Calculated properties

Q: What does r2SCAN-L give for O3 Pb1 Ti1 [P21/m] (biaxially strained by -3% in the (100) plane)?
A: The mean atomic volume is 14.8 Å3/atom.
Experiment gives unstrained O3 Pb1 Ti1 (P4mm) a volume of 12.68 Å³/atom (298 K, diffraction).

Task: estimate the r2SCAN+D3(BJ) result for Ga2I3Br [C2] (remark: doubtful: it relaxed to a cell whose proportions differ from the given one's by over 8%).
Answer: mean atomic volume 39.9 Å3/atom